Calculated properties

CSe2 (P42/mnm) was studied in rVV10, where its calculated smallest direct gap equals 1.973 eV.

Within vdW-DF-C09, PbAg2GeO4 (I222) is found to have a calculated smallest direct gap of 1.182 eV.

Within PBEsol0, In5PAs4 (Imm2) (biaxial ε_∥ = +0.75%, (100) plane) (remark: doubtful: the k-mesh, or the interpolation on it, may be too coarse) is found to have a calculated smallest direct gap of 0.909 eV.

Within HSE, the copper zirconium telluride Cu2ZrTe3 (Imm2) (at 2 gigapascals) is found to have a calculated smallest direct gap of 1.271 eV.

C14H14N4O6 (P-1) (at 1.5 gigapascals) was studied in HSE06+D3(BJ), where its calculated smallest direct gap equals 3.531 eV.

Hg3Zn5S5Se3 (P3m1) was studied in HSE12, where its calculated smallest direct gap equals 0.987 eV.

Within GW (G0W0@r2SCAN), Ga3B2As4Sb (Cm) is found to have a calculated smallest direct gap of 1.312 eV.

C22H32Te4 (P-1) was studied in HSE06+D3(BJ), where its calculated smallest direct gap equals 1.464 eV and its hole mass (harmonic mean over directions) equals 1.094 m_e.

Measurements on BaAl2O4 (P63) find an optical gap of 6.5 eV (roughly, at 10 K, by ultraviolet excitation spectroscopy, on a powder). high-temperature hexagonal BaAl2O4 (uniaxial ε_[0001] = +2.4%, ε_⊥ = 0) was studied in HSE, where its calculated smallest direct gap equals 5.707 eV, its energy relative to the unstrained cell equals 5.499 meV/atom and its uniaxial stress, positive in tension equals 5.074 GPa.

Within r2SCANh, the calcium selenide Ca2Se3 (P-1) (lattice parameters set to Ba2Se3 values) is found to have a calculated smallest direct gap of 1.950 eV.

Experiment gives unstrained ZnO (wurtzite, P63mc) a band gap of 3.37 eV. the zinc oxide ZnO (P3m1) (biaxial ε_∥ = +3.6%, (0001) plane) was studied in r2SCAN+D3(BJ), where its calculated smallest direct gap equals 1.160 eV.

Li2HfZr3N6 (Cm) (at 2 GPa) was studied in HSE, where its calculated smallest direct gap equals 2.886 eV.

LaClAt2 (R3m) (biaxial ε_∥ = +1%, (0001) plane) was studied in N12-SX, where its calculated smallest direct gap equals 2.944 eV and its hole mass (harmonic mean over directions) equals 0.514 m_e.

Within r2SCAN+rVV10, CHN5O3 (Cc) (uniaxial ε_[001] = -2.4%, ε_⊥ = 0) is found to have a calculated smallest direct gap of 3.450 eV.

Within HSE, tetragonal zircon BiVO4 (I41/amd) (+1.6% biaxial strain in the (100) plane) is found to have a calculated smallest direct gap of 3.946 eV, an energy relative to the unstrained cell of 5.926 meV/atom and a mean in-plane stress, positive in tension of 3.900 GPa.

Within SCAN, the scandium indium yttrium nitride Sc2In3YN6 (P3m1) is found to have a calculated smallest direct gap of 1.893 eV.

When SnO2 (Pbcn) is measured, the band gap is 3.74 eV (film, optical transmission). Within vdW-DF, α-PbO2-type SnO2 is found to have a calculated smallest direct gap of 0.365 eV.

Cs2SiF6 (Fm-3m) (biaxial ε_∥ = +1%, (111) plane) was studied in HSE, where its calculated smallest direct gap equals 9.032 eV, its energy relative to the unstrained cell equals 0.303 meV/atom and its mean in-plane stress, positive in tension equals 0.227 GPa.

InAl5P3Sb3 (P3m1) (biaxial ε_∥ = -0.8%, (0001) plane) was studied in HSE, where its calculated smallest direct gap equals 0.292 eV.

Within WC, Na2CuPS4 (I-42m) is found to have a calculated smallest direct gap of 1.321 eV.

Within HSE06+D3(BJ), Ta4SeS11 (Pm) (biaxial ε_∥ = -1%, (010) plane) is found to have a calculated smallest direct gap of 0.744 eV.

HgPbSeTe (R3m) was studied in mBJ, where its calculated smallest direct gap equals 0.777 eV.

Within DD-r2SCANH, C25H23NO (C2) is found to have a calculated smallest direct gap of 3.891 eV.

the strontium gallium aluminum selenide SrGaAlSe4 (P4/nbm) was studied in r²SCAN, where its calculated smallest direct gap equals 2.584 eV.

ZnGaF5 (Immm) (+3% uniaxial strain along [100]) was studied in SCAN0, where its calculated smallest direct gap equals 7.885 eV.

As measured, unstrained Cu2ZnSiTe4 (stannite, I-42m) has a band gap of 1.47 eV (300 K, direct). Within HSE, stannite Cu2ZnSiTe4 (I-42m) (biaxial ε_∥ = +3%, (110) plane) is found to have a calculated smallest direct gap of 0.880 eV.

HgIn4P4Te (R3m) was studied in TASK, where its calculated smallest direct gap equals 0.566 eV.

Within PBEsol+D3(BJ), C18H14O2Se2 (P-1) (biaxial ε_∥ = -0.75%, (010) plane) is found to have a calculated smallest direct gap of 0.997 eV.

the cadmium mercury telluride CdHg3Te4 (Pmn21) (biaxial ε_∥ = -1.5%, (001) plane) was studied in M06-SX, where its calculated smallest direct gap equals 0.463 eV.

Cd2Pb3S3Se2 (Imm2) was studied in GW (G0W0@r2SCAN), where its calculated smallest direct gap equals 1.493 eV.

Within MGGAC, Mg5HgS4Se2 (P3m1) (biaxial ε_∥ = -3%, (11-20) plane) is found to have a calculated smallest direct gap of 2.189 eV.

Within DFT-LDA, Cs2KSbF6 (Fm-3m) is found to have a calculated smallest direct gap of 4.106 eV.